Simulation summary

GGA-PBE predicts that a (010)-oriented TaVO₅ surface in P2₁/m (7.5 Å thick layer) has an electron affinity χ of 4.99 eV.
DFT-LDA predicts that a (010)-oriented ordered Mg₀.₂₅Zn₀.₇₅O surface in Cm (6.5 Å thick layer) has an electron affinity χ of 4.49 eV.
DFT-LDA gives an ultrathin sheet of ZrSSe in P3m1 (4-layer) (remark: doubtful) an electron affinity χ of 5.67 eV.
r²SCAN gives a sheet of NiBr2 an electron affinity χ of 4.82 eV.
HSE predicts that a sheet of ScNbN2Br2 in Pmm2 (2 layers) (remark: doubtful) has an electron affinity χ of 6.91 eV.
GGA-PBEsol gives a slab model of the (11-20) surface of ordered Mg₀.₅Zn₀.₅O (~8 Å thick ({110} of the parent cubic lattice), outermost Mg replaced by Ni) an electron affinity χ of 5.07 eV.
r²SCAN+D3(BJ) predicts that a sheet of B4N3P in R-3m (5 layers) (remark: doubtful) has an electron affinity χ of 2.93 eV.
Experimentally, GeSe (Pnma) has an electron affinity of 4.27 eV (ionisation energy less the band gap). HSE06@PBE predicts that a (11-20)-oriented rhombohedral germanium selenide surface (7.8 Å thick layer) has an electron affinity χ of 3.95 eV.
HSE06@PBE gives a slab model of the (11-20) surface of gallium phosphide (~8 Å thick, outermost P replaced by N) an electron affinity χ of 3.96 eV.
optB88-vdW gives an ultrathin sheet of ordered MoS₁.₅Se₀.₅ in P2₁/m (2-layer) an electron affinity χ of 4.18 eV.
Measurements on the (11-20) surface of ZnO (P63mc) find an electron affinity of 4.38 eV ((11-20) face). GGA-PBE gives a (11-20)-oriented wurtzite zinc oxide surface in P6₃mc (8.2 Å thick layer) an electron affinity χ of 4.78 eV.
GGA-PBE gives the (010) surface of InAlN2 in Pmc21 (5.8 Å film) an electron affinity χ of 4.01 eV.
GGA-PBE predicts that a (11-20)-oriented ordered In₀.₅Ga₀.₅Sb surface in P3m1 (4.5 Å thick layer) has an electron affinity χ of 3.71 eV.
revPBE+D3(BJ) predicts that a (11-20)-oriented InBP₂ surface in R3m (3.7 Å thick layer) has an electron affinity χ of 4.12 eV.
Experimentally, Sb2Se3 (Pnma) has an electron affinity of 4.15 eV. PBE+D3(BJ) gives an ultrathin sheet of antimony selenide in Pnma (thickness 1 layer) an electron affinity χ of 4.36 eV.
GGA-PBEsol predicts that a (110)-oriented ZrPtSi surface in F-43m (10.7 Å thick layer) has an electron affinity χ of 3.80 eV.
DFT-LDA predicts that a (110)-oriented BeZnO₂ surface in I-42d (9.1 Å thick layer) has an electron affinity χ of 4.03 eV.
r²SCAN predicts that a (100)-oriented ordered Sn₀.₅Ge₀.₅O₂ surface in P-42₁m (9.2 Å thick layer) has an electron affinity χ of 6.22 eV.
Experimentally, the (100) surface of Ga2O3 (C2/m) has an electron affinity of 4 eV (single crystal, (100) face, photoemission spectroscopy). GGA-PBE predicts that the (100) surface of beta-Ga2O3 in C2/m (12.1 Å film) has an electron affinity χ of 5.00 eV.
GGA-PBE gives a (11-20)-oriented ordered Mg₀.₅Cd₀.₂₅Zn₀.₂₅O surface in R3m (4.7 Å thick layer) an electron affinity χ of 4.11 eV.
GGA-PBE gives a (11-20)-oriented Cd₂AsCl surface in P3m1 (6.7 Å thick layer) an electron affinity χ of 4.23 eV.
PBE+D3(BJ) predicts that a (11-20)-oriented Al₂CTe surface in R3m (12.7 Å thick layer) has an electron affinity χ of 4.02 eV.
HSE06@PBE gives a (100)-oriented Cd₂ZnSSe₂ surface in I-4m2 (6.3 Å thick layer) an electron affinity χ of 3.80 eV.
optB86b-vdW gives a (11-20)-oriented Sn₃SSeTe surface in P3m1 (8.5 Å thick layer) an electron affinity χ of 3.85 eV.
When SiO2 (amorphous) is measured, the electron affinity is 0.9 eV (298 K). DFT-LDA gives a (0001)-oriented alpha-quartz silica surface (7.3 Å thick layer) an electron affinity χ of 5.19 eV.
DFT-LDA predicts that a (11-20)-oriented In₂AlSb₂As surface in P3m1 (6.6 Å thick layer) has an electron affinity χ of 4.76 eV.
When PbSe (Fm-3m) is measured, the electron affinity is 4.2 eV. PBE0@PBE predicts that an ultrathin sheet of lead selenide in Cmcm (2-layer) has an electron affinity χ of 2.95 eV.
GGA-PBE predicts that a (010)-oriented zinc silicate surface in Pbam (4.7 Å thick layer) has an electron affinity χ of 3.43 eV.
GGA-PBEsol predicts that a (100)-oriented ordered SrHf₀.₅Ti₀.₅O₃ surface in I4/m (5.6 Å thick layer) has an electron affinity χ of 1.78 eV.
HSEsol gives the (100) surface of LiCuBr2 in Pmn21 (4.0 Å film) an electron affinity χ of 2.43 eV.
GGA-PBEsol gives the (11-20) surface of Al2CS in R-3m (6.4 Å film) an electron affinity χ of 4.30 eV.
vdW-DF-cx predicts that an ultrathin sheet of ordered Zr₀.₅Ti₀.₅Se₀.₅S₂.₅ in Pm (2-layer) (remark: doubtful) has an electron affinity χ of 5.61 eV.